Neutral antisite nickel on the palladium sublattice in AlNiPdRh [F4̄3m, cubic] (32-atom simulation cell) was studied in OFR2, where its D(E) averaged from about 0.4 eV below to about 0.4 eV above EF equals 0.998 states/eV per atom, its spin polarization near the Fermi level equals -52.02 %, its net spin magnetisation per cell equals 7.826 Bohr magnetons and its maximum spin magnetic moment on a single atom equals 0.718 Bohr magnetons.

A neutral fluorine interstitial in MnMg₅S₆ [C2/m, monoclinic] (36-atom supercell, referenced to the pure elements) was studied in PBEsol, where its defect formation energy equals -1.56 eV.

A tellurium-on-sulfur substitution (site 2 of 3) in ordered Ga₀.₇₅Al₀.₂₅Se₀.₆₂₅S₀.₃₇₅ [P3m1, trigonal] (1 of 9 replaced) was studied in r2SCAN+D3(BJ), where its energy of substitution equals 0.83 eV.

As measured, LaKGeS4 (P21) has a band gap of 3.34 eV. LaKGeS₄ [P2₁, monoclinic] was studied in PBEsol, where its calculated largest gap near EF equals 2.259 eV and its calculated energy separation between the highest filled and lowest empty states equals 2.259 eV.